r2SCAN+rVV10 predicts that Pb4O3I2 (space group C222) (remark: without LO-TO splitting) has a highest-frequency Γ mode without LO–TO splitting of 455 1/cm.
r2SCAN+rVV10 gives barium hydroxychloride (space group P6_3mc) (remark: without LO-TO splitting) a highest-frequency Γ mode without LO–TO splitting of 3757 1/cm.
r2SCAN+rVV10 predicts that LiBeP (space group P4/nmm) (remark: without LO-TO splitting) has a highest-frequency Γ mode without LO–TO splitting of 632 1/cm.
r2SCAN gives NaVMoO6 (space group P-1) (remark: without LO-TO splitting) a highest-frequency Γ mode without LO–TO splitting of 1003 1/cm.
r2SCAN gives scheelite-type strontium tungstate (remark: without LO-TO splitting) a highest-frequency Γ mode without LO–TO splitting of 933 1/cm. Measurements on SrWO4 (I41/a) find a highest zone-centre phonon of 921 cm⁻¹ (room-temperature Raman scattering).
r2SCAN+rVV10 predicts that antimony triiodide (space group C2/m) (remark: without LO-TO splitting) has a highest-frequency Γ mode without LO–TO splitting of 184 1/cm. As measured, SbI3 (R-3) has a highest zone-centre phonon of 177 cm⁻¹ (powder, Au mode, dispersed in Nujol, infrared absorption).
r2SCAN+rVV10 gives barium trisulfide (space group P-42_1m) (remark: without LO-TO splitting) a highest-frequency Γ mode without LO–TO splitting of 468 1/cm.
r2SCAN+D4 predicts that LiCd2BrCl4 (space group P3m1) (remark: without LO-TO splitting) has a highest-frequency Γ mode without LO–TO splitting of 439 1/cm.
r2SCAN+rVV10 predicts that KSc(SO4)2 (space group P-3) (remark: without LO-TO splitting) has a highest-frequency Γ mode without LO–TO splitting of 1301 1/cm.
r2SCAN+rVV10 gives Li2Pb2Te3 (space group R-3m) (remark: without LO-TO splitting) a highest-frequency Γ mode without LO–TO splitting of 292 1/cm.
r2SCAN predicts that Na5Hf2F13 (space group C2/m) (remark: without LO-TO splitting) has a highest-frequency Γ mode without LO–TO splitting of 586 1/cm.
r2SCAN+rVV10 predicts that Zr2Te4O11Br2 (space group P-1) (remark: without LO-TO splitting) has a highest-frequency Γ mode without LO–TO splitting of 917 1/cm.